Computed values

According to r²SCAN, β′-ZnAg (-0.75% equibiaxial strain in (001)) has a theoretical band gap of 0.0 eV. Experimentally, unstrained ZnAg (phase not stated) has a band gap of 0 eV (metallic, no gap).

At the DFT-LDA level, Si (space group Ia-3) (+3% biaxial strain in the (001) plane, other dimensions held) shows a theoretical band gap of 0.0 eV. Experimentally, unstrained Si (BC8, Ia-3) has a band gap of 0.03 eV (direct).

At the HSE level, titanium dioxide (anatase) (at 8 GPa) shows a theoretical band gap of 3.6 eV. When TiO2 (anatase, I41/amd) at ambient pressure is measured, the band gap is 3.2 eV.

At the GGA-PBE level, cubic PbHfO3 (space group Pm-3m) shows a theoretical band gap of 2.4 eV. Experiment gives PbHfO3 (perovskite, Pbam) a band gap of 3.4 eV (optical measurement).

According to HSE06@PBE, Al₃PAsSb (space group Cm) has a theoretical band gap of 1.5 eV.

At the vdW-DF-C09 level, Nb₂TaAsO₁₀ (space group Pm) shows a theoretical band gap of 0.0 eV.

At the r²SCAN level, HfZr2TiO8 (space group P-4m2) (at 4 GPa) shows a theoretical band gap of 2.7 eV.

According to PBE0@PBE, Ta₃LaO₉ (space group C2/m) (-1% [010] uniaxial strain) has a theoretical band gap of 4.9 eV. When unstrained Ta3LaO9 (perovskite) is measured, the band gap is 3.87 eV.

At the HSE06@PBE level, a free-standing 2D crystal of In₂ClBr (under an in-plane biaxial strain of +3%) shows a theoretical band gap of 3.1 eV.

According to HSE06@PBE, CdI2-type magnesium bromide (space group P3̄m1) has a theoretical band gap of 5.5 eV. Experimentally, it has a band gap of 8.2 eV.

According to GGA-PBE, VTi₂Hf₂N₅ (space group C2/m) (+2% equibiaxial strain in (001)) has a theoretical band gap of 0.0 eV.

According to GGA-PBEsol, Mg4ZrSnO8 (space group P2/m) has a theoretical band gap of 3.5 eV.

According to GGA-PBE, MgZn2-type Ru₂Zr (at 4.5 GPa) has a theoretical band gap of 0.0 eV. Experiment gives Ru2Zr (C14, P63/mmc) at ambient pressure a band gap of 0 eV (a metal, no gap).

According to HSE06@PBE, GaInAl₂O₆ (space group P3̄m1) has a theoretical band gap of 4.1 eV.

According to r²SCAN, MnCaF₄ (space group I4/mcm) (+2.4% biaxial strain parallel to (001), zero out-of-plane strain) has a theoretical band gap of 3.1 eV.

At the GGA-PBEsol level, Ti₅CN₄ (space group C2/m) (-2% equibiaxial strain in (001)) shows a theoretical band gap of 0.0 eV.

According to HSE, ScAlSi2O7 (space group C2) (-1.5% biaxial strain in the (100) plane) has a theoretical band gap of 6.4 eV.

At the r²SCAN level, Ga₂AlInO₆ (space group Cm) (uniaxially strained by +3.6% along [100], zero transverse strain) shows a theoretical band gap of 2.5 eV.

At the r²SCAN level, ReMo₃S₈ (space group Pmm2) shows a theoretical band gap of 0.0 eV.

At the optB88-vdW level, Al₂Ga₂PAs₃ (space group P4̄m2) (+1% equibiaxial strain in (001)) shows a theoretical band gap of 1.1 eV.

According to GGA-PBEsol, MoZrLi₂O₆ (space group R3) has a theoretical band gap of 3.2 eV.

According to rSCAN, Al2ScInN4 (space group P2/m) has a theoretical band gap of 2.2 eV.

According to r²SCAN, CrTaO4 (space group Cmmm) has a theoretical band gap of 0.5 eV. Measurements on CrTaO4 (alloy, P42/mnm) find a band gap of 2.82 eV (UV-vis diffuse reflectance).

At the HSE06@PBE level, SnCSi₂O₈ (space group C2) (-1.5% equibiaxial strain in (010)) shows a theoretical band gap of 4.8 eV.

According to GW (G0W0@LDA), wurtzite aluminum nitride (space group P6₃mc) has a theoretical band gap of 5.9 eV. Experimentally, AlN (P63mc) has a band gap of 6.2 eV (wurtzite, 300 K, direct).

At the GW (G0W0@PBE) level, Al₃As₂Sb (space group P3m1) (+1% equibiaxial strain in (0001)) shows a theoretical band gap of 1.1 eV.

At the DFT-LDA level, AgCsH₂ (space group R3̄m) shows a theoretical band gap of 0.2 eV.

At the PBE+D4+SOC level, a free-standing 2D crystal of CdMgCl₄ shows a theoretical band gap of 4.4 eV.

According to AM05, ThCr2Si2-type LaCo2P2 (space group I4/mmm) (spins ferromagnetic) has a theoretical band gap of 0.0 eV. Experimentally, LaCo2P2 (I4/mmm) has a band gap of 0 eV (a metal, no gap).

At the r²SCAN level, CdPbS₂ (space group I4/mcm) (at 1.5 GPa) shows a theoretical band gap of 0.3 eV.

According to PBE0@PBE, TaLaBa₂O₆ (space group R3̄) has a theoretical band gap of 6.1 eV.

At the GGA-PBEsol level, Ga₃ScO₆ (space group R3) shows a theoretical band gap of 3.2 eV.